Calculated properties

SnGeSi6 [P-42m] by GFN1-xTB (tight binding) -> computed band-gap energy 0.00 eV
RuCoPtSi6 [Imm2] by DFT (PBEsol) (remark: doubtful: it includes the strain energy of another functional's geometry) -> ΔHf -0.47 eV/atom
Si2CGe [I-42d] by DFT-LDA -> lowest zone-center optical phonon frequency (negative if imaginary) 155.1 cm-1
CdIn [Pmmn], -1.5% isotropic strain within the (001) plane by DFT (PBEsol) -> electronic density of states near the Fermi level (within about 0.2 eV) 0.411 states/eV per atom, avg. in-plane stress (+ = tension) -0.578 GPa
TiTaO4 [I-4m2], ε_[100] = +1.5%, uniaxial by DFT (PBE) -> net magnetic moment μ 0.13 μ_B/atom
Ba2PbSnO6 [P4/mmm] by DFT (PBE) (remark: doubtful: it includes the strain energy of another functional's geometry) -> ΔHf -1.99 eV/atom
zinc-blende aluminum phosphide [F-43m], +1.2% isotropic strain within the (110) plane by DFT (PBE) -> computed smallest valence-to-conduction band gap at the same k-point 2.812 eV; vs measured: unstrained AlP (F-43m): smallest direct gap 3.6 eV (298 K)
AuCu3-type YTl3 [Pm-3m] by DFT (PBEsol) -> Fermi-surface average of vF 7.251 10⁵ m/s, modulus of rigidity (Hill average) 19.08 GPa, Young's modulus E in the Hill approximation 51.42 GPa, elastic stiffness constant C11 75.18 GPa, elastic stiffness constant C12 46.55 GPa, elastic stiffness constant C44 23.13 GPa
GeSb2SeTe3, free-standing 2D crystal, under an in-plane biaxial strain of +3% by r2SCAN meta-GGA (remark: doubtful) -> E_vac − E_VBM 5.37 eV
open-framework silicon (Si24) by HSE06@PBE -> computed smallest valence-to-conduction band gap at the same k-point 1.114 eV; vs measured: smallest direct gap 1.51 eV (single crystal, optical absorption)
In2GaAsBi2 [P3m1], pressure: 2 GPa by DFT (PBEsol) -> electronic density of states near the Fermi level (within about 0.2 eV) 0.088 states/eV per atom
GeNb3C3Sn [Pm] by PET-MAD-S 1.6 (machine-learned potential) -> ΔHf 0.29 eV/atom
AuAgGa4 [Pmn2_1] by PW91 -> computed band-gap energy 0.00 eV
LiRu3Si2 [P6/mmm] by SCAN (remark: doubtful: it includes the strain energy of another functional's geometry) -> ΔHf -0.09 eV/atom
Hf3TiO8 [Amm2] by DFT (PBE) (remark: doubtful) -> mh* (harmonic average over directions) 1.576 mₑ
CsCl-type CaPd [Pm-3m] by SCAN -> incompressibility 71 GPa